DFT results

crystal, space group, case, functional, remark, result, experiment
ScInN2, P3m1, +2% uniaxial deformation along [1-100], PBE0, -, calculated smallest direct gap 3.107 eV, -
TiZr2O6, P-3m1, under 6 GPa pressure, PBE, -, change in volume -2.399 %, -
ruthenium (Ru), -, -, LDA, -, mean Fermi velocity 6.737 10⁵ m/s, -
In3GaN2As2, Pmm2, -, PET-MAD-S 1.6 (machine-learned potential), -, elastic Debye temperature 303.4 K, -
MoWSi4, C2/m, -2% uniaxial deformation along [100], PET-OMat-S (machine-learned potential), -, "energy relative to the unstrained cell 7.420 meV/atom; uniaxial stress, positive in tension -8.907 GPa", -
scandium niobate (ScNbO4), P-4m2, -, r2SCAN, -, volume 10.6 Å³ per atom, -
NbTaLiNaO6, R3, biaxially strained by +1.5% in the (0001) plane, vdW-DF-cx, -, "hole mass (harmonic mean over directions) 2.676 m_e; energy relative to the unstrained cell 3.567 meV/atom; mean in-plane stress, positive in tension 3.249 GPa", -
HfSiC2, Cm, -, MACE-MPA-0+D3(BJ) (machine-learned potential), -, energy of formation -0.03 eV per atom, -
cesium bromide (CsBr), Fm-3m, at the lattice parameters of CsCl, HSE06@PBE, -, calculated smallest direct gap 5.907 eV, unstrained CsBr (Pm-3m): band gap = 7.3 eV
GaAlO3, R32, -, HSE06@PBE, -, calculated smallest direct gap 5.573 eV, "GaAlO3 (alloy, R-3c): band gap = 6.45 eV (film, XPS energy-loss onset)"
Be3HgS2Se2, Pmm2, +2% biaxial (010) strain at constant perpendicular cell length, PBEsol, -, calculated band gap 1.42 eV, -
PbZrO2Se, P4/mmm, at 5 GPa, PBEsol, -, lowest optical phonon at the zone centre (negative if imaginary) -210.6 cm⁻¹, -
anti-Ruddlesden–Popper Ca4As2O, I4/mmm, -, PBEsol, -, density 3.488 g/cm³; mean distance to the nearest neighbour 2.551 Å; lattice constant a 4.509 Å; lattice constant c 15.28 Å; mean distance from the Ca site to its 2 nearest neighbours 2.514 Å, a = 4.537 Å
gallium telluride (GaTe), -, freestanding sheet, PBE, -, calculated band gap 1.44 eV, -
Ti3ZrHf2N6, Cm, biaxially strained by -2% in the (001) plane, PBEsol, -, longest distance from Ti to its first shell of neighbours 2.230 Å; strain normal to the (001) plane 1.447 %, -
sellaite (magnesium fluoride), -, initially in the rutile phase, HSE06@PBE, -, calculated smallest direct gap 9.683 eV, band gap = 12.0 eV
Ba2OTe, P3m1, under 3 GPa pressure, PBE, without LO-TO splitting, top optical phonon 333 cm⁻¹, -
SnHfS2Se2, P3m1, biaxially strained by -2.4% in the (0001) plane, PBE+D3(BJ), -, calculated band gap 0.26 eV, -
SnTiS2Se2, Pm, -, PBE+D3(BJ), -, mean distance from the Ti site to its 6 nearest neighbours 2.516 Å, -
MgAg2GeS4, Aem2, -, PBEsol, -, mean electron mass 0.16 electron masses, -
CoPtOSe, R3m, -, PBE, -, volume 14.3 Å³ per atom, -
PtTiSi, Pnma, biaxially strained by +2.4% in the (100) plane, r2SCAN, -, "energy relative to the unstrained cell 17.95 meV/atom; mean in-plane stress, positive in tension 8.043 GPa", -
Hg2NF, R3m, -, LDA, -, density of states within about 0.2 eV of the Fermi level 0.269 states/eV per atom; mean Fermi velocity 3.330 10⁵ m/s, -
Al3Ga2In3P8, Cm, -, SCAN, -, calculated smallest direct gap 1.756 eV, -